Q: What does HSE06 give for perovskite YTiO3?
A: The stiffness matrix element C33 is 296 GPa, the stiffness matrix element C44 is 67.0 GPa and the stiffness matrix element C66 is 93.6 GPa.

Task: estimate the r2SCAN+D3 result for α-NbO2 (No. 88).
Answer: stiffness matrix element C33 400 GPa, stiffness matrix element C44 91.4 GPa and stiffness matrix element C66 53.1 GPa
Measurements on it find a C33 of 388 GPa (295 K, ultrasonic velocities), a C44 of 94 GPa (295 K, ultrasonic velocities) and a C66 of 57 GPa (295 K, ultrasonic velocities).

Task: estimate the optB88-vdW result for 312 MAX phase Ti3GeC2.
Answer: stiffness matrix element C33 327 GPa, stiffness matrix element C44 130 GPa and stiffness matrix element C66 130 GPa

Q: What does RPBE give for monoclinic Cu6Sn5?
A: The stiffness matrix element C33 is 113 GPa, the stiffness matrix element C44 is 26.8 GPa and the stiffness matrix element C66 is 31.5 GPa.

Q: What does revPBE give for hexagonal Cs2W3O9(TeO3) (No. 173)?
A: The stiffness matrix element C33 is 27.5 GPa, the stiffness matrix element C44 is 8.7 GPa and the stiffness matrix element C66 is 30.8 GPa.

Q: What does HSEsol give for hauerite (MnS2) (Pa-3)?
A: The stiffness matrix element C33 is 130 GPa, the stiffness matrix element C44 is 36.4 GPa and the stiffness matrix element C66 is 36.4 GPa.

Task: estimate the revPBE+D3 result for tetragonal CsPb2Br5 (No. 140).
Answer: stiffness matrix element C33 14.6 GPa, stiffness matrix element C44 9.4 GPa and stiffness matrix element C66 16.3 GPa

Task: estimate the AM05 result for hexagonal Ti5Si3.
Answer: stiffness matrix element C33 289 GPa, stiffness matrix element C44 101 GPa and stiffness matrix element C66 91.5 GPa
In the lab, Ti5Si3 (P63/mcm) shows a C33 of 268 GPa (hexagonal Ti5Si3, 298 K), a C44 of 93 GPa (hexagonal Ti5Si3, 298 K) and a C66 of 89.3 GPa (single crystal, rectangular parallelepiped resonance).